Calculations on substitutional Se on the O site (2-fold site) in CoVO<sub>4</sub> (Cmcm) (substituted fraction x = 1/24) with GW (G₀W₀@HSE06) yield a theoretical widest band gap in the vicinity of the Fermi level of 2.522 eV and a theoretical occupied-unoccupied gap of 2.522 eV. Calculations on ScZnRhO<sub>4</sub> (Imma) with r2SCAN meta-GGA yield a theoretical widest band gap in the vicinity of the Fermi level of 1.156 eV and a theoretical occupied-unoccupied gap of 1.156 eV. Calculations on 3C-AlN with HSE06 hybrid DFT yield a theoretical widest band gap in the vicinity of the Fermi level of 4.576 eV and a theoretical occupied-unoccupied gap of 4.576 eV. Measurements on AlN (F-43m) find a band gap of 5.4 eV (zincblende, 0 K). Calculations on Gd<sub>2</sub>Si<sub>2</sub>O<sub>7</sub> (P2<sub>1</sub>/c) with DSH yield a theoretical widest band gap in the vicinity of the Fermi level of 8.078 eV, a theoretical occupied-unoccupied gap of 8.078 eV and a maximum site-projected spin moment of 6.979 Bohr magnetons. Calculations on substitutional Br on the Cl site in ZnN<sub>4</sub>H<sub>8</sub>Cl<sub>2</sub> (C2/m) (substituted fraction x = 1/6) with HSE06 hybrid DFT yield a theoretical widest band gap in the vicinity of the Fermi level of 6.050 eV and a theoretical occupied-unoccupied gap of 6.050 eV. Calculations on a neutral At-on-Sr antisite in Sr2PAt (R-3m) (28-atom cell) with B1WC (remark: doubtful) yield a theoretical widest band gap in the vicinity of the Fermi level of 0.906 eV and a theoretical occupied-unoccupied gap of 0.906 eV. Calculations on substitutional Os on the Ru site in Mg<sub>2</sub>RuH<sub>4</sub> (Cmcm) (substituted fraction x = 1/8) with HLE16 yield a theoretical widest band gap in the vicinity of the Fermi level of 0.826 eV and a theoretical occupied-unoccupied gap of 0.826 eV. Calculations on ordered PbSe<sub>0.5</sub>Te<sub>0.5</sub> (Pmmn) with r2SCAN meta-GGA yield a theoretical widest band gap in the vicinity of the Fermi level of 0.378 eV and a theoretical occupied-unoccupied gap of 0.378 eV. Experiment gives PbSe0.5Te0.5 (alloy, Fm-3m) a band gap of 0.3 eV (300 K, optical gap). With DFT-LDA, we obtain for GeSb4S7 (P21/m) a theoretical widest band gap in the vicinity of the Fermi level of 0.855 eV and a theoretical occupied-unoccupied gap of 0.855 eV. Calculations on a neutral O vacancy (site 1 of 3) in KNaGeO<sub>3</sub> (Pna2<sub>1</sub>) (periodic cell with 48 atoms) with DFT (PBEsol) yield a theoretical widest band gap in the vicinity of the Fermi level of 2.823 eV and a theoretical occupied-unoccupied gap of 2.823 eV. Calculations on substitutional K on the Sc site in wolframite-type ScTaO<sub>4</sub> (substituted fraction x = 1/8) with DFT (PBEsol) yield a theoretical widest band gap in the vicinity of the Fermi level of 3.603 eV and a theoretical occupied-unoccupied gap of 0.238 eV. Calculations on Br substituting for O (5-fold site) in BaAl2O4 (P6322) (4.17% Br) with r²SCAN+D3(BJ) yield a theoretical widest band gap in the vicinity of the Fermi level of 2.914 eV and a theoretical occupied-unoccupied gap of 1.062 eV. When BaAl2O4 (P63) is measured, the optical gap is 6.5 eV (roughly, at 10 K, by ultraviolet excitation spectroscopy, on a powder).